With r²SCAN, we obtain for C4HfSiTi2 (space group #156) (biaxially strained by +0.8% in the (0001) plane) (remark: doubtful) a mean electronic relative permittivity of 14.12 and a long-wavelength refractive index (mean over directions) of 3.758.

Calculations on MoNSiW (space group #25) with PET-MAD-S 1.6 (machine-learned potential) yield a bulk modulus of 250 GPa.

With r²SCAN, we obtain for ordered BeSiP1.5Sb0.5 (space group #5) a volume of 18.4 Å³/atom.

With PET-OMAD-S+D3(BJ) (machine-learned potential), we obtain for alpha-lithium iodate (biaxially strained by -0.8% in the (0001) plane) a volume of 11.9 Å³/atom. When unstrained LiIO3 (P63) is measured, the volume is 13.44 Å³/atom (diffraction).

Calculations on InLiRh2 (space group #225) with PBEsol+D3(BJ)-ATM yield a volume of 14.1 Å³/atom.

With PET-MAD-S 1.6 (machine-learned potential), we obtain for PbAg2Se2 (space group P-3m1) a bulk modulus of 52 GPa.

With PET-MAD-S 1.6 (machine-learned potential), we obtain for Nb3TaMo4 (space group P4/mmm) a shear modulus (Hill average) of 65.86 GPa, a Young's modulus (Hill average) of 173.5 GPa, an elastic constant C11 of 280.6 GPa, an elastic constant C12 of 96.95 GPa, an elastic constant C13 of 97.56 GPa and an elastic constant C33 of 279.0 GPa.

With r²SCAN, we obtain for Al2Ir (space group #189) a calculated band gap of 0.00 eV.

With GGA-PBEsol, we obtain for La2PdSi3 (space group Pmm2) (remark: without LO-TO splitting) a highest zone-center phonon of 406 cm-1.

With HSE, we obtain for Br6CsV (space group #12) a calculated smallest direct gap of 1.381 eV.

With HSE, we obtain for Hg2Zn4S3Se3 (space group P3m1) (+1% uniaxial strain along [0001]) a calculated smallest direct gap of 1.462 eV, an energy relative to the unstrained cell of 0.692 meV/atom and a uniaxial stress, positive in tension of 0.947 GPa.

With r²SCAN, we obtain for SrRu2O6 (space group P-31m) (-1.5% biaxial strain in the (0001) plane) a lattice constant a of 5.179 Å, a lattice constant c of 5.225 Å, a density of 5.278 g/cm³, a mean distance to the nearest neighbour of 1.989 Å, a shortest distance from O to its first shell of neighbours of 1.922 Å and a longest distance from O to its first shell of neighbours of 1.922 Å. In the lab, unstrained SrRu2O6 (P-31m) shows a = 5.206, c = 5.235 Å (295 K, powder diffraction).

With GGA-PBEsol, we obtain for Br5Fr2MoO (space group #107) (remark: without LO-TO splitting) a highest zone-center phonon of 959 cm-1.

Calculations on BrH2I3Tl2 (space group #42) with HISS yield a calculated band gap of 2.95 eV.

With HSE, we obtain for GeIrPd (space group #189) a volume of 14.9 Å³/atom.

With GGA-PBEsol, we obtain for ordered Ba0.5Sr0.5Mg2Ag3 (space group #191) a volume of 22.6 Å³/atom.